Simulation summary

DFT-r2SCAN run on YNb3O9 (Pmc21), (001) facet finished: surface energy = 0.9 J/m2
DFT-HSE06 run on Ag2GaTe3 (Cc) finished: theoretical band gap = 0.0 eV
r²SCAN+rVV10 run on LaCrSe3 (Pnma), (101) facet finished: ionization energy = 5.3 eV
r²SCAN+rVV10 run on Hg2ZnTe2S (Cmc21) finished: volume = 29 Å³/atom
DFT-HSE06 run on orthorhombic indium tungstate finished: volume = 19 Å³/atom; vs observed: volume = 18.38 Å³/atom (diffraction)
r²SCAN with independent particles and HSE06's gap run on γ-MgH2 (Pbcn) finished: Abbe number = 24.6, spread of the onset of absorption between polarisations = 0.49 eV, electronic permittivity by independent particles = 3.50, limiting solar efficiency of a film 500 nm thick = 0.0 %, absorption coefficient at 589 nm = 0.00 per μm
DFT-HSE06 run on SrMg2Sb2 (P-3m1) finished: theoretical band gap = 1.5 eV
DFT-HSE06 run on Nd2Hf2O7 (neodymium hafnate) (Fd-3m) (remark: 4f levels left out) finished: theoretical band gap = 5.5 eV; vs observed: band gap = 5.0 eV (single crystal, ultraviolet absorption)
the free ion's multiplets run on PrSbTe (P4/nmm) finished: free f ion's effective moment at 300 K = 3.6 μB
DFT-r2SCAN run on Zr4GaC2 (Cmcm) finished: formation energy = -0.8 eV/atom
DFT-HSE06 run on Y2O2Te (yttrium oxytelluride) (I4/mmm) finished: theoretical least direct gap = 3.03 eV, theoretical band gap with spin-orbit coupling = 1.63 eV
G0W0 from r²SCAN run on Ca2PF (Pmmn) finished: theoretical least direct gap by G0W0 with spin-orbit coupling = 2.56 eV, theoretical excess of the least direct gap over the band gap by G0W0 with spin-orbit coupling = 0.00 eV
DFT-r2SCAN run on ScSn2 (I41/amd) finished: net magnetic moment = 0.0 μB/atom
DFT-r2SCAN run on Fe4Ni5 (I4/mmm) finished: bulk modulus = 198 GPa
r²SCAN+U run on CsMnFeF6 (Imma) finished: volume = 17 Å³/atom
r²SCAN, from the optical spectrum run on HgBiP (P3m1) finished: plasma energy of the free electrons = 4.36 eV